Simulation summary

| formula | symmetry | system | functional | remark | result | experimental value |
|---|---|---|---|---|---|---|
| C4F6 | R-3m | +3% biaxial strain parallel to (0001), zero out-of-plane strain | SevenNet-l3i5+D3(BJ) (machine-learned potential) | - | min. optical phonon freq. at Γ (imag. as negative) -38.91 cm^-1 | - |
| ZrRe3S5Te3 | P3m1 | - | DFT (LDA) | - | electronic density of states near the Fermi level (within about 0.4 eV) 0.813 states/eV per atom | - |
| LaCo | P6_3/mmc | biaxially strained by +1% in the (0001) plane | DFT (LDA) | - | atomic volume 21.0 Å^3/atom | - |
| Ni3Pb4 | C2/m | - | MACE-MPA-0 (machine-learned potential) | - | atomic volume 20.8 Å^3/atom | - |
| SrMnP2 | I4/mmm | 1.5 GPa | DFT-r2SCAN | - | net magnetization 0.00 Bohr magnetons per atom | - |
| rock-salt InP | Fm-3m | - | PET-OMAD-S (machine-learned potential) | - | polycrystalline longitudinal sound velocity 4.689 km s⁻¹; speed of sound (shear waves, polycrystal) 2.523 km s⁻¹; Debye temperature from elastic constants 307.1 K | InP (F-43m): longitudinal speed of sound 5.13 km/s; InP (zincblende, F-43m): transverse speed of sound 3.1 km/s (300 K), Debye temperature 321 K (300 K) |
| Ni2Ag2In5Bi | P3m1 | - | DFT-PBEsol | - | E_f -0.01 eV/atom | - |
| CuCo2IO6 | R3 | - | DFT-PBEsol | - | atomic volume 10.5 Å^3/atom | - |
| PtZn2Ge | P63/mmc | - | DFT-PBEsol | - | atomic volume 15.7 Å^3/atom | - |
| MgW5Se8 | F-43m | - | DFT-PBEsol | doubtful: the gap is so narrow that the bands may be crossed or inverted | calculated smallest direct gap 0.067 eV | - |
| V2S3 | R-3c | - | DFT-PBEsol | - | electronic density of states near the Fermi level (within about 0.2 eV) 0.500 states/eV per atom | - |
| AlTe | C2/m | - | r2SCAN+D3(BJ) | - | mh* (harmonic average over directions) 0.541 m_e | - |
| ZrTeFI | R3m | - | r2SCAN+D3(BJ) | - | calculated energy band gap 0.97 eV | - |
| VPd2Au | Cmcm | - | HISS | not the ground state | calculated energy band gap 0.00 eV | - |
| C4H9N7 | P21/m | - | r2SCAN+D3(BJ) | - | atomic volume 8.8 Å^3/atom | volume 9.42 Å³/atom (273 K, diffraction) |
| BaEuAg2Cu2Ge4 | C222 | +2% uniaxial strain along [001], other dimensions held | DFT-r2SCAN | - | spin polarization around the Fermi energy 37.08 %; largest on-site spin moment 6.838 Bohr magnetons; energy relative to the unstrained structure 2.695 meV atom⁻¹; longitudinal stress in uniaxial tension (+) or compression (−) 2.056 GPa | - |
| Tl2Cu2ZrSe4 | C2/m | - | SevenNet-0 (machine-learned potential) | - | E_f -0.67 eV/atom | - |
| Zn2CrS4 | P1 | - | rev-vdW-DF2 | not the ground state | atomic volume 21.1 Å^3/atom | - |
| Mg5Zr3 | I4/mmm | biaxially strained by -3% in the (001) plane | DFT-r2SCAN | - | lattice parameter along the a axis 4.213 angstrom; unit cell dimension c 19.45 angstrom; mass per unit volume 3.802 g/cm^3; mean NN distance 2.987 angstrom; minimum distance from Zr to its nearest neighbors 2.979 angstrom; maximum distance from Zr to its first-shell neighbors 3.433 angstrom | - |
| Nb2SbO7F | Cmmm | biaxially strained by +3% in the (001) plane | DFT-PBEsol | - | mh* (harmonic average over directions) 2.444 m_e; energy relative to the unstrained structure 32.78 meV atom⁻¹; mean in-plane normal stress in the tension-positive convention 13.83 GPa | - |
| AuGeSb | F-43m | - | MS2 | - | atomic volume 22.7 Å^3/atom | - |
| TiO2 | P63/mmc | - | SevenNet-0+D3(BJ) (machine-learned potential) | - | atomic volume 24.6 Å^3/atom | TiO2 (P42/mnm): volume 10.41 Å³/atom (diffraction) |
| Cd2SnPbP3Sb | P1 | - | DFT-HSE06 | - | calculated energy band gap 0.26 eV | - |
| CaRuPb2O6 | R-3 | uniaxial strain ε = +1.5% along [1-100] | PET-OMat-S (machine-learned potential) | - | atomic volume 14.3 Å^3/atom | - |
| TaNiCo4 | F-43m | - | BLYP | - | net magnetization 0.62 Bohr magnetons per atom | - |
| YCr2AlO6 | R3 | - | DFT-r2SCAN | - | bulk elastic modulus 206 GPa | - |
| V2Se3 | C2/m | +1.6% [010] uniaxial strain, lateral dimensions fixed | r2SCAN+D3(BJ) | - | energy relative to the unstrained structure 2.737 meV atom⁻¹; longitudinal stress in uniaxial tension (+) or compression (−) 2.818 GPa | - |
| MgLa2FeO6 | C2/m | 4 GPa | MS-B86bl | - | largest on-site spin moment 1.723 Bohr magnetons | - |
| TiW3C2N2 | P3m1 | - | PET-OMat-S (machine-learned potential) | - | second-order elastic constant C44 193.8 GPa; isotropic Poisson ratio (VRH) 0.241; polycrystalline longitudinal sound velocity 6.795 km s⁻¹; speed of sound (shear waves, polycrystal) 3.970 km s⁻¹; Debye temperature from elastic constants 600.5 K | - |
| Li9NTe3 | Pm-3m | - | PET-MAD-S 1.6 (machine-learned potential) | - | polycrystalline longitudinal sound velocity 4.492 km s⁻¹; speed of sound (shear waves, polycrystal) 2.783 km s⁻¹; Debye temperature from elastic constants 352.9 K | - |
| ordered Mg0.625Hg0.375 | Cmmm | - | LAK | doubtful: it includes the strain energy of another functional's geometry | E_f 0.06 eV/atom | Mg5Hg3 (P63/mcm): formation enthalpy -217 kJ/mol, or -0.281 eV/atom (298 K, Knudsen effusion mass spectrometry) |
| SrMnCl4 | P2/m | parallel spins | r2SCAN+rVV10 | - | net magnetization 0.83 Bohr magnetons per atom | - |